Simulation summary

At the BLYP+D3(BJ) level, the (001) surface of silver selenate (Ag$_{2}$SeO$_{4}$) in Fddd, no. 70 (6.3 Å thin film) shows a valence band maximum below the vacuum level of 6.48 eV. At the mBEEF level, intermetallic CeRh$_{2}$Sn$_{2}$ in P4/nmm, no. 129 shows a density of electronic states g(E) within roughly 0.2 eV on either side of the Fermi level of 1.518 states/eV per atom, a spin polarization near E$_{F}$ of 60.03 % and a largest on-site spin moment of 0.932 μ_B. At the LDA level, a neutral W vacancy in UWB4 in Cmmm (24-atom cell) (remark: doubtful) shows a net magnetic moment of the simulation cell (spin only) of 0.001 μ_B. According to optPBE-vdW, Sc2HfFe9 in R-3m has a density of electronic states g(E) within roughly 0.4 eV on either side of the Fermi level of 1.029 states/eV per atom, a spin polarization near E$_{F}$ of -7.30 % and a largest on-site spin moment of 1.632 μ_B. According to r2SCAN, the (001) surface of Ca$_{5}$Se$_{4}$Te in I4/m, no. 87 (6.0 Å thin film) has a valence band maximum below the vacuum level of 5.15 eV. According to PBEsol, the (111) surface of Rh3Sn in Pm-3m (9.0 Å film) has a density of electronic states g(E) within roughly 0.2 eV on either side of the Fermi level of 1.110 states/eV per atom. According to PBEsol, the (11$\bar{2}$0) surface of lithium holmium selenide (LiHoSe$_{2}$) in R$\bar{3}$m, no. 166 (4.0 Å thin film) has a largest on-site spin moment of 3.778 μ_B. According to HSE06, the (110) surface of intermetallic Ir$_{5}$Rh in Amm2, no. 38 (6.9 Å thin film) has a density of electronic states g(E) within roughly 0.2 eV on either side of the Fermi level of 0.774 states/eV per atom. According to r2SCAN, Ca2MgWO6 in P21/c has a V/N of 11.6 Å^3/atom. Measurements on Ca2MgWO6 (P21/c) find a volume of 11.60 Å³/atom (293 K, diffraction). According to PBEsol, a S-on-C substitution (S$_{\mathrm{C}}$) in CaMo$_{2}$Ge$_{2}$C in P4/mmm, no. 123 (substituted fraction x = 1/4) has a density of electronic states g(E) within roughly 0.4 eV on either side of the Fermi level of 0.485 states/eV per atom. At the N12 level, Rh4Cu3NiAl4 in Amm2 (remark: doubtful: this method may have relaxed the cell to another structure than the given one) shows a V/N of 14.5 Å^3/atom. According to r²SCAN+SOC, a neutral N vacancy (next to 3 Hf and 3 Zr) in HfZrMoN3 in P-6m2 (48-atom cell) has a density of electronic states g(E) within roughly 0.4 eV on either side of the Fermi level of 0.509 states/eV per atom. According to HSE06, a Ru-on-Nb substitution (Ru$_{\mathrm{Nb}}$) in KNaLaNbO$_{5}$ in P4/nmm, no. 129 (substituted fraction x = 1/4) has a substitution energy E$_{sub}$ of 7.31 eV. According to PET-OMat-S (machine-learned potential), an As-on-Sn substitution (As$_{\mathrm{Sn}}$) (site 3 of 3) in intermetallic AuCuSn$_{2}$ in P$\bar{1}$, no. 2 (substituted fraction x = 1/12) (remark: doubtful) has a substitution energy E$_{sub}$ of 0.64 eV. According to PET-MAD-S 1.6 (machine-learned potential), intermetallic MgPd$_{2}$Ag$_{6}$ in C2/m, no. 12 has a formation enthalpy of -0.17 eV atom⁻¹. At the HSE06 level, the (110) surface of yttrium bismuth sulfide (Y$_{5}$Bi$_{4}$S) in I4/m, no. 87 (20.4 Å thin film) shows a WF of 3.72 eV. According to HSE06, CsAlCl4 in Pnma has a theoretical widest DOS gap near the Fermi level E$_{F}$ of 6.815 eV and a theoretical highest occupied to lowest unoccupied eigenvalue gap of 6.815 eV. According to PBEsol, the (11$\bar{2}$0) surface of intermetallic Nb$_{2}$Co$_{3}$Zn$_{2}$ in R$\bar{3}$m, no. 166 (10.5 Å thin film) has a WF of 4.37 eV. According to MS-PBEl, CsAcTe2 in R-3m has a theoretical bandgap of 2.19 eV. According to optPBE-vdW, a neutral As-on-P antisite (As$_{\mathrm{P}}$) (site 3 of 4) in In$_{5}$AlP$_{4}$As$_{2}$ in Pm, no. 6 (supercell size: 24 atoms, reference: pure elements) (remark: doubtful: it includes the strain energy of another functional's geometry) has a formation energy of 0.18 eV. At the r²SCAN+SOC level, a Ti-on-Ta substitution (Ti$_{\mathrm{Ta}}$) (next to 8 Mo and 6 Ta) in intermetallic Ta$_{3}$Mo$_{5}$ in I4mm, no. 107 (substituted fraction x = 1/12) (remark: doubtful: it includes the strain energy of another functional's geometry) shows a substitution energy E$_{sub}$ of 0.14 eV. At the r2SCAN level, a neutral Ni-on-Pt antisite (site 1 of 2) in Pt6PdNi8 in C2/m (30-atom cell, from the pure elements) shows a formation energy of 0.29 eV. At the mTASK level, a Pd-on-Ir substitution (Pd$_{\mathrm{Ir}}$) in intermetallic Y$_{3}$Ir$_{2}$AgIn$_{3}$ in P31m, no. 157 (substituted fraction x = 1/6) shows a density of electronic states g(E) within roughly 0.4 eV on either side of the Fermi level of 0.510 states/eV per atom. At the PBEsol level, a neutral Mg vacancy (site 2 of 4) in Mg4Sn3Ge3O16 in P3m1 (26-atom cell) shows a net magnetic moment of the simulation cell (spin only) of 2 μ_B and a largest on-site spin moment of 0.330 μ_B.